Calculated properties

GFN1-xTB (tight binding) gives 4H-Cu [P63/mmc] (+1.5% uniaxial strain along [11-20], other dimensions held) an energy relative to the unstrained cell of 1.029 meV/atom and a uniaxial stress, positive in tension of 1.447 GPa.
DFT (LDA) gives B3 AlSb (+3% biaxial strain in the (001) plane) (remark: without LO-TO splitting) a top optical phonon of 306 cm⁻¹. In the lab, unstrained AlSb (F-43m) shows a highest zone-centre phonon of 319 cm⁻¹ (infrared reststrahlen reflectivity).
DFT-PBE gives Ti<sub>2</sub>NbTa<sub>2</sub>C<sub>5</sub> [R3m] a volume of 10.8 Å³ per atom.
SevenNet-0 (machine-learned potential) gives Ru3Co2Ga5 [R-3m] a bulk modulus of 183 GPa.
PBE+D3(BJ) predicts that Hf2SSeTe2 [P3m1] has an energy of formation of -1.15 eV per atom.
r2SCAN+D3(BJ) predicts that SrAl<sub>2</sub>ZrO<sub>6</sub> [P4/mmm] (at 2 GPa) has a calculated smallest direct gap of 2.770 eV.
LAK predicts that ZrTi<sub>3</sub>NbN<sub>5</sub> [I4mm] (-1.2% biaxial strain in the (001) plane) has a density of states within about 0.2 eV of the Fermi level of 0.351 states/eV per atom.
DFT-r2SCAN gives Pb<sub>4</sub>Sn<sub>3</sub>Se<sub>7</sub> [R-3m] a calculated smallest direct gap of 0.149 eV.